Simulation summary

Compound	Symmetry	System	experiment	Functional	Remark	Result
B4 zinc monoxide	-	-	shear modulus = 44.2 GPa (zincite, polycrystal, 298 K, 99% dense, ultrasonic interferometry), Young's modulus = 119 GPa (ceramic, 298 K, 0.5% porosity), C11 = 209.7 GPa (single crystal, 300 K), C12 = 121.1 GPa (single crystal), C13 = 105.1 GPa (single crystal)	DFT (r2SCAN)	-	G_Hill 36.42 GPa; VRH-averaged elastic modulus E 101.0 GPa; elastic stiffness coefficient c11 196.1 GPa; elastic stiffness coefficient c12 137.3 GPa; elastic stiffness coefficient c13 109.4 GPa
ordered InOCl0.5Br0.5	Pmm2, no. 25	-	-	SevenNet-0+D3(BJ) (machine-learned potential)	-	G_Hill 17.09 GPa; VRH-averaged elastic modulus E 42.31 GPa
ordered Ga0.5Al0.5N	Pmn21, no. 31	-	-	DFT-PBE	-	G_Hill 110.6 GPa; VRH-averaged elastic modulus E 276.1 GPa; ν (Hill average) 0.248; calculated Vickers hardness (empirical relation) 16.70 GPa; polycrystalline longitudinal sound velocity 8.450 km s⁻¹
B2 AlRh	Pm-3m, no. 221	on the lattice of FeRh	-	MACE-MPA-0 (machine-learned potential)	-	G_Hill 96.62 GPa; VRH-averaged elastic modulus E 247.0 GPa; elastic stiffness coefficient c11 291.2 GPa; elastic stiffness coefficient c12 132.9 GPa; elastic stiffness coefficient c44 110.4 GPa; ν (Hill average) 0.278
In7P4As3	Cm, no. 8	-	-	PET-MAD-S 1.6 (machine-learned potential)	-	G_Hill 27.44 GPa; VRH-averaged elastic modulus E 71.56 GPa
ordered ZnS0.5Se0.5	P-4m2, no. 115	-	-	PET-OMat-S (machine-learned potential)	-	G_Hill 30.70 GPa; VRH-averaged elastic modulus E 78.98 GPa; structural energy difference relative to the Cm form 1.80 meV per atom
wurtzite aluminium arsenide	-	-	AlAs (F-43m): shear modulus = 42.4 GPa, Young's modulus = 116 GPa	DFT-PBEsol	-	G_Hill 38.20 GPa; VRH-averaged elastic modulus E 97.44 GPa; elastic stiffness coefficient c11 128.6 GPa; elastic stiffness coefficient c12 50.40 GPa; elastic stiffness coefficient c13 36.34 GPa
Hg2Zn4Se3Te3	P3m1	-	-	DFT (r2SCAN)	doubtful	G_Hill 18.30 GPa; VRH-averaged elastic modulus E 49.02 GPa; elastic stiffness coefficient c11 71.89 GPa; elastic stiffness coefficient c12 41.86 GPa; elastic stiffness coefficient c13 32.45 GPa; elastic stiffness coefficient c33 102.2 GPa
ordered BaCd0.5Hg0.5O2	Pmn21, no. 31	-	-	MACE-MPA-0 (machine-learned potential)	-	G_Hill 28.81 GPa; VRH-averaged elastic modulus E 73.40 GPa; ν (Hill average) 0.274; polycrystalline longitudinal sound velocity 3.538 km s⁻¹; transverse wave speed c_T in a polycrystalline solid 1.976 km s⁻¹; elastic Debye temperature θ_D 248.4 K
Ti3Al3C5	P63/mmc, no. 194	-	-	PET-OMAD-S (machine-learned potential)	-	G_Hill 147.0 GPa; VRH-averaged elastic modulus E 355.8 GPa; elastic stiffness coefficient c11 412.7 GPa; elastic stiffness coefficient c12 154.8 GPa; elastic stiffness coefficient c13 91.79 GPa; elastic stiffness coefficient c33 357.1 GPa
ordered In0.5Ga0.5Se	R3m, no. 160	-	-	PET-OMAD-S+D3(BJ) (machine-learned potential)	-	G_Hill 19.64 GPa; VRH-averaged elastic modulus E 49.75 GPa; elastic stiffness coefficient c11 79.54 GPa; elastic stiffness coefficient c12 28.17 GPa; elastic stiffness coefficient c13 16.34 GPa; elastic stiffness coefficient c33 50.38 GPa
HfTiVN3	I4mm, no. 107	-	-	MACE-MPA-0 (machine-learned potential)	-	G_Hill 122.5 GPa; VRH-averaged elastic modulus E 316.6 GPa; elastic stiffness coefficient c11 453.9 GPa; elastic stiffness coefficient c12 198.3 GPa; elastic stiffness coefficient c13 152.4 GPa; elastic stiffness coefficient c33 389.1 GPa
Hf3Ti4N7	Immm, no. 71	-	-	PET-OMat-S (machine-learned potential)	-	G_Hill 142.9 GPa; VRH-averaged elastic modulus E 360.9 GPa; ν (Hill average) 0.262; polycrystalline longitudinal sound velocity 6.934 km s⁻¹; transverse wave speed c_T in a polycrystalline solid 3.937 km s⁻¹; elastic Debye temperature θ_D 593.0 K
Zr2TiSiO8	Cmm2	-	-	rigid-ion Morse (force field)	-	G_Hill 131.2 GPa; VRH-averaged elastic modulus E 336.1 GPa; ν (Hill average) 0.281; polycrystalline longitudinal sound velocity 9.439 km s⁻¹; transverse wave speed c_T in a polycrystalline solid 5.208 km s⁻¹; elastic Debye temperature θ_D 775.6 K
GeWO5	Pm, no. 6	-	-	MACE-MPA-0 (machine-learned potential)	-	G_Hill 68.50 GPa; VRH-averaged elastic modulus E 170.1 GPa; ν (Hill average) 0.242; polycrystalline longitudinal sound velocity 5.497 km s⁻¹; transverse wave speed c_T in a polycrystalline solid 3.207 km s⁻¹; elastic Debye temperature θ_D 462.8 K
MgCdSe2	P3m1	-	-	DFT (LDA)	-	G_Hill 15.08 GPa; VRH-averaged elastic modulus E 41.39 GPa; elastic stiffness coefficient c11 76.19 GPa; elastic stiffness coefficient c12 47.13 GPa; elastic stiffness coefficient c13 39.66 GPa
ordered Y3Sc0.5Al0.5N4	C2/m, no. 12	-	-	SevenNet-l3i5 (machine-learned potential)	-	G_Hill 93.91 GPa; VRH-averaged elastic modulus E 236.3 GPa; ν (Hill average) 0.258; polycrystalline longitudinal sound velocity 7.277 km s⁻¹; transverse wave speed c_T in a polycrystalline solid 4.155 km s⁻¹; elastic Debye temperature θ_D 574.6 K
YSc2GaN4	P2/m, no. 10	-	-	PET-MAD-S 1.6+D3(BJ) (machine-learned potential)	-	G_Hill 122.5 GPa; VRH-averaged elastic modulus E 302.1 GPa; ν (Hill average) 0.233; polycrystalline longitudinal sound velocity 8.069 km s⁻¹; transverse wave speed c_T in a polycrystalline solid 4.760 km s⁻¹; elastic Debye temperature θ_D 691.8 K
ordered Ga0.5Al0.5P	R3m, no. 160	-	-	PET-OMat-S (machine-learned potential)	-	G_Hill 48.60 GPa; VRH-averaged elastic modulus E 120.8 GPa; elastic stiffness coefficient c11 151.8 GPa; elastic stiffness coefficient c12 46.35 GPa; elastic stiffness coefficient c13 37.07 GPa; elastic stiffness coefficient c33 160.8 GPa
ordered Hf0.5Ti0.5VO4	Cm, no. 8	-	-	MACE-MPA-0 (machine-learned potential)	-	G_Hill 49.16 GPa; VRH-averaged elastic modulus E 131.7 GPa
Al4PAs3	I-42m	-	-	GFN1-xTB (tight binding)	-	G_Hill 30.71 GPa; VRH-averaged elastic modulus E 80.13 GPa; elastic stiffness coefficient c11 94.72 GPa; elastic stiffness coefficient c12 55.17 GPa; elastic stiffness coefficient c13 55.51 GPa; elastic stiffness coefficient c33 93.69 GPa
rock-salt MgSe	Fm-3m	-	-	MACE-MPA-0 (machine-learned potential)	-	G_Hill 42.11 GPa; VRH-averaged elastic modulus E 103.1 GPa; elastic stiffness coefficient c11 115.7 GPa; elastic stiffness coefficient c12 35.50 GPa; elastic stiffness coefficient c44 43.50 GPa
Th2Ag	I4/mcm, no. 140	-	-	DFT-PBEsol	-	G_Hill 29.40 GPa; VRH-averaged elastic modulus E 78.83 GPa; elastic stiffness coefficient c11 120.3 GPa; elastic stiffness coefficient c12 70.47 GPa; elastic stiffness coefficient c13 60.96 GPa; elastic stiffness coefficient c33 117.1 GPa
ScAlO3	Cm	-	ScAlO3 (Pnma): longitudinal speed of sound = 9.25 km/s (polycrystal, bulk density 4.15 g/cm3); ScAlO3 (perovskite, Pnma): shear modulus = 140 GPa (isotropic aggregate value), transverse speed of sound = 5.72 km/s (isotropic aggregate value)	DFT-PBEsol	-	G_Hill 76.15 GPa; VRH-averaged elastic modulus E 191.0 GPa; ν (Hill average) 0.254; polycrystalline longitudinal sound velocity 7.770 km s⁻¹; transverse wave speed c_T in a polycrystalline solid 4.460 km s⁻¹